Simulation summary

Task: estimate the PBEsol result for B32 CdLi.
Answer: cell volume per atom 18.0 Å3/atom

Task: estimate the SevenNet-0+D3(BJ) (machine-learned potential) result for InGa3Se2S2 (space group P3m1) (at 3 GPa).
Answer: cell volume per atom 22.6 Å3/atom

Task: estimate the PW91 result for ordered Sn₀.₅Ge₀.₅Te (space group Cm).
Answer: cell volume per atom 30.4 Å3/atom

Task: estimate the ADP (force field) result for Cu (space group Fm3̄m) (at 3 GPa).
Answer: cell volume per atom 11.6 Å3/atom
In experiments on Cu (Fm-3m) at ambient pressure, the volume is 11.81 Å³/atom (diffraction).

Q: What does r2SCAN give for tetragonal TiPbO₃ (space group P4mm) (+2% biaxial strain in the (001) plane)?
A: The cell volume per atom is 13.0 Å3/atom.
Measurements on unstrained TiPbO3 (P4mm) find a volume of 12.62 Å³/atom (298 K, diffraction).

Q: What does PBE give for ZrNbSr₂O₆ (space group P4/mmm) (at 12 GPa)?
A: The cell volume per atom is 13.2 Å3/atom.

Task: estimate the PBE result for Sc3Y2Al3N8 (space group Cm) (-1.6% biaxial strain in the (010) plane).
Answer: cell volume per atom 11.4 Å3/atom

Task: estimate the PBEsol result for rutile NbO₂ (space group P4₂/mnm).
Answer: cell volume per atom 11.6 Å3/atom
In the lab, NbO2 (I41/a) shows a volume of 11.59 Å³/atom (diffraction).

Task: estimate the PBE result for tetragonal BaO₂.
Answer: cell volume per atom 17.0 Å3/atom
Measurements on BaO2 (I4/mmm) find a volume of 16.52 Å³/atom (diffraction).

Task: estimate the PET-OMat-S (machine-learned potential) result for TiSnSr₂O₆ (space group Fm3̄m).
Answer: cell volume per atom 13.1 Å3/atom

Task: estimate the PBEsol result for Pt₄YLaSi₄ (space group Cmmm) (-1% uniaxial strain along [100]).
Answer: cell volume per atom 17.8 Å3/atom

Task: estimate the PBE result for Ni₂Pt₂Co₂FeMn (space group P4/mmm) (-1.2% biaxial strain in the (001) plane).
Answer: cell volume per atom 12.5 Å3/atom

Task: estimate the SevenNet-0 (machine-learned potential) result for CaS₃ (space group Pmm2).
Answer: cell volume per atom 21.4 Å3/atom

Q: What does optB88-vdW give for PtZrS₂Se₂ (space group P2/m)?
A: The cell volume per atom is 22.8 Å3/atom.

Task: estimate the EAM (force field) result for Co₆WTa (space group P6̄m2).
Answer: cell volume per atom 12.2 Å3/atom

Q: What does LDA give for hcp Mg (space group P63/mmc)?
A: The cell volume per atom is 21.6 Å3/atom.
Measurements on it find a volume of 23.24 Å³/atom (diffraction).